When tetragonal In5Fe (I4/mcm, #140) is calculated with PET-OMat-S (machine-learned potential), the volume per atom is 23 Å3/atom.

We ran HSE06+D3 on C6H12N2PdS4 (P-1) and found that its volume per atom is 11 Å3/atom.

When tetragonal Ag2CaSi2 (I4/mmm, #139) is calculated with r2SCAN meta-GGA, the volume per atom is 19 Å3/atom.

We ran vdW-DF3-opt1 on tetragonal Zn3BeTe4 (I-42m, #121) and found that its volume per atom is 26 Å3/atom.

When hexagonal Al6CoGe2 (P-6, #174) (-3% uniaxial strain along [11-20]) is calculated with MACE-MPA-0 (machine-learned potential), the volume per atom is 17 Å3/atom.

When trigonal AsTe2 (P-3m1, #164) is calculated with r2SCAN meta-GGA, the volume per atom is 28 Å3/atom.

When trigonal VZrN2 (P3m1, #156) (+2% biaxial strain in the (0001) plane) is calculated with MACE-MPA-0 (machine-learned potential), the volume per atom is 11 Å3/atom.

When orthorhombic PtNiCo2La2 (Pmma, #51) (Pmma order with 0% unlike pairs) is calculated with PET-OMat-S (machine-learned potential), the volume per atom is 20 Å3/atom.

We ran N12 on cubic PbO (Fm-3m, #225) and found that its volume per atom is 18 Å3/atom. Measurements on PbO (P4/nmm) find a volume of 19.83 Å³/atom (295 K, diffraction).

We ran r2SCAN meta-GGA on hexagonal LuBr3 (P6_3/m, #176) and found that its volume per atom is 35 Å3/atom.

We ran DFT (PBEsol) on orthorhombic Fe3Co13 (Amm2, #38) and found that its volume per atom is 11 Å3/atom.

When trigonal W7Hf2 (P-3m1, #164) (-2% biaxial strain in the (0001) plane) is calculated with DFT (PBEsol), the volume per atom is 16 Å3/atom.

When orthorhombic HfK2HF5 (Amm2, #38) is calculated with PET-OMat-S (machine-learned potential), the volume per atom is 14 Å3/atom.

We ran Stillinger-Weber (force field) on monoclinic ZnCd3Te2Se2 (Pm, #6) (P1 order with 58% unlike pairs) and found that its volume per atom is 29 Å3/atom.

We ran r2SCAN meta-GGA on monoclinic Ni2PtCo3 (P2/m, #10) (+0.75% uniaxial strain along [010]) and found that its volume per atom is 12 Å3/atom.

We ran EAM (force field) on tetragonal Cu9Pd2Pt (I4/mmm, #139) (I4/mmm order with 67% unlike pairs) and found that its volume per atom is 12 Å3/atom.